Computed values

* K2Ag2F5 (P21/m): r²SCAN net magnetic moment 0.00 μB/atom
* BaRuSbF (P4/nmm): r²SCAN net magnetic moment 0.00 μB/atom
* NaPO3 (R32): r²SCAN net magnetic moment 0.00 μB/atom
* half-Heusler BiNiTm: r²SCAN (remark: 4f moments left out) net magnetic moment 0.00 μB/atom
* hexagonal BiK3 (P6_3/mmc): PBE net magnetic moment 0.00 μB/atom
* strontium chromium fluoride SrCrF4 (I4/mcm): PBE net magnetic moment 0.00 μB/atom
* BeGa2Te4 (I-4): r²SCAN net magnetic moment 0.00 μB/atom
* CsMnVBr6 (P3m1): r²SCAN+U+rVV10 (remark: the magnetic order is undecided) net magnetic moment 0.00 μB/atom
* Rb2GeBr6 (Fm-3m): r²SCAN net magnetic moment 0.00 μB/atom
* tin tungsten oxide SnWO4 (C2/c): r²SCAN net magnetic moment 0.00 μB/atom
* intermetallic YPtSn (P-62m): r²SCAN net magnetic moment 0.00 μB/atom
* rhodium arsenide RhAs (P2_13): PBE net magnetic moment 0.00 μB/atom
* Ag2VO4 (Cmcm): r²SCAN (remark: the magnetic order is undecided) net magnetic moment 0.00 μB/atom
* Ni2GeSe4 (P-4m2): r²SCAN+rVV10 (remark: the magnetic order is undecided) net magnetic moment 0.00 μB/atom
* barium manganese chloride BaMnCl5 (P4/mmm): r²SCAN+U net magnetic moment 0.57 μB/atom
* TmCuAs2 (P4/nmm): r²SCAN (remark: 4f moments left out) net magnetic moment 0.00 μB/atom
* USbSe (P4/nmm): PBE net magnetic moment 0.92 μB/atom; vs measured: saturation moment per atom 0.56 μB (5 K, spontaneous moment from easy-axis magnetisation)
* erbium magnesium germanide Er2MgGe2 (P4/mbm): r²SCAN (remark: 4f moments left out) net magnetic moment 0.00 μB/atom
* palmierite-type Nb2Ba3O8 (R-3m): PBE net magnetic moment 0.00 μB/atom
* MnB4O5N2 (Imm2): r²SCAN net magnetic moment 0.00 μB/atom
* potassium platinum silicide K2Pt4Si (I-4m2): r²SCAN net magnetic moment 0.00 μB/atom
* hexagonal InFeO3: PBE net magnetic moment 0.00 μB/atom
* sodium manganese chloride NaMnCl4 (P2_1/c): r²SCAN+U net magnetic moment 0.67 μB/atom
* magnesium iron vanadium oxide MgFeVO4 (Imma): r²SCAN+U net magnetic moment 0.43 μB/atom
* strontium tin vanadium oxide Sr4Sn3VO12 (P2_1/c): r²SCAN+U net magnetic moment 0.00 μB/atom
* γ-Be2BO3F: r²SCAN net magnetic moment 0.00 μB/atom
* InCuGeSe4 (I-4): r²SCAN+rVV10 net magnetic moment 0.00 μB/atom
* Ga2AsP (P3m1): HSE06 net magnetic moment 0.00 μB/atom
* Hf2SbS5Br (P1): PBE net magnetic moment 0.00 μB/atom
* Sc2CF2 (Cmce): r²SCAN+rVV10 net magnetic moment 0.00 μB/atom
* MoAs4 (C2/c): r²SCAN net magnetic moment 0.00 μB/atom
* lithium iridium telluride LiIrTe2 (P-3m1): r²SCAN net magnetic moment 0.00 μB/atom